{"formula": "SrIn2P2", "sg": "P63/mmc", "case": "+3% uniaxial strain along [0001], other dimensions held", "xc": "HSE06@PBE", "calculated energy gap [eV]": 1.03}
{"formula": "ThPd2H2", "sg": "P6/mmm", "xc": "MS2", "calculated energy gap [eV]": 0.00}
{"formula": "orthorhombic SnSi₃CGe₃", "sg": "No. 25", "xc": "PBEsol+D3(BJ)", "calculated energy gap [eV]": 0.00}
{"formula": "Sc5NiSb3", "sg": "P63/mcm", "xc": "LAK", "calculated energy gap [eV]": 0.00}
{"formula": "AlGe2TaO6", "sg": "P4/mmm", "case": "at 20 GPa", "xc": "DFT-r2SCAN", "calculated energy gap [eV]": 1.53}
{"formula": "tetragonal Ta₂Co", "sg": "No. 140", "xc": "PW91", "calculated energy gap [eV]": 0.00, "measured": "band gap = 0 eV (C16, a metal, no gap)"}
{"formula": "monoclinic In₂GeSiO₇", "sg": "No. 8", "case": "-0.75% uniaxial strain along [100]", "xc": "DFT-PBEsol", "calculated energy gap [eV]": 2.47}
{"formula": "MoS2", "case": "sheet, -1.6% uniaxial strain in its plane, at right angles to a shortest lattice vector", "xc": "DFT-HSE06", "calculated energy gap [eV]": 2.24}
{"formula": "CuBr", "sg": "Fm-3m", "xc": "GFN1-xTB (tight binding)", "calculated energy gap [eV]": 1.37, "measured": "CuBr (F-43m): band gap = 2.94 eV (298 K)"}
{"formula": "hexagonal ordered TaAs₀.₅P₀.₅", "sg": "No. 187", "case": "+3% uniaxial strain along [11-20], other dimensions held", "xc": "LDA (VWN)", "calculated energy gap [eV]": 0.00}
{"formula": "orthorhombic ScOH", "sg": "No. 70", "case": "on the lattice of InOH", "xc": "DFT-HSE06", "calculated energy gap [eV]": 3.09}
{"formula": "PbHgSSe", "sg": "R3m", "case": "at 1 GPa", "xc": "HSE06@PBE", "calculated energy gap [eV]": 0.88}
{"formula": "wurtzite Si₀.₅Ge₀.₅", "xc": "revPBE", "calculated energy gap [eV]": 0.37, "measured": "Si0.5Ge0.5 (alloy, amorphous): optical gap = 1.43 eV (film, hydrogenated a-Si,Ge:H, about 50 at.% Ge, magnetron sputtered, Tauc plot)"}
{"formula": "MgPbO₂", "case": "two-dimensional crystal, +4% biaxial strain in its plane", "xc": "HSE06@PBE", "calculated energy gap [eV]": 2.73}
{"formula": "Cu3AgBr4", "sg": "P-43m", "xc": "DFT-HSE06", "calculated energy gap [eV]": 2.06}
{"formula": "orthorhombic Fe₂Co₂PdNi₃", "sg": "No. 25", "xc": "MS2", "calculated energy gap [eV]": 0.00}
{"formula": "monoclinic ordered Sn₀.₁Si₀.₄Ge₀.₅", "sg": "No. 8", "case": "+1.5% uniaxial strain along [010]", "xc": "DFT-PBEsol", "calculated energy gap [eV]": 0.25}
{"formula": "tetragonal Sr₂BiTaO₆", "sg": "No. 87", "case": "on the lattice of Ca2BiTaO6", "xc": "DFT-PBEsol", "calculated energy gap [eV]": 2.42}
{"formula": "orthorhombic Ga₂AlAs₃", "sg": "No. 44", "case": "+1.6% uniaxial strain along [010]", "xc": "GW (G0W0@PBE)", "calculated energy gap [eV]": 1.33}
{"formula": "In5Al3N4P4", "sg": "P3m1", "case": "+3% biaxial strain in the (0001) plane", "xc": "DFT-PBE", "calculated energy gap [eV]": 0.00}
{"formula": "hexagonal WPCl", "sg": "No. 187", "case": "at 0.5 GPa", "xc": "LDA (VWN)", "calculated energy gap [eV]": 0.00}
{"formula": "rhombohedral LuLiH₂F₂", "sg": "No. 160", "xc": "HSE06@PBE", "calculated energy gap [eV]": 5.39}
{"formula": "cubic Se", "sg": "No. 221", "case": "started as Pm-3m", "xc": "DFT (LDA)", "calculated energy gap [eV]": 0.00, "measured": "Se (hexagonal selenium, P3121): band gap = 1.8 eV (quoted experimental value)"}
{"formula": "rhombohedral KPd₂O₃", "sg": "No. 166", "case": "+1% biaxial strain in the (0001) plane", "xc": "DFT-PBE", "calculated energy gap [eV]": 0.30}